MgCl2 (R-3m): calculated and measured properties

Formation energy
- calculated, HSE06+D3: -2.128 eV/atom
- measured: -641.7 kJ/mol, or -2.217 eV/atom (formation enthalpy, 298 K, reviewed thermochemical data)
- measured: -641.32 kJ/mol, or -2.2156 eV/atom (formation enthalpy, 298.15 K)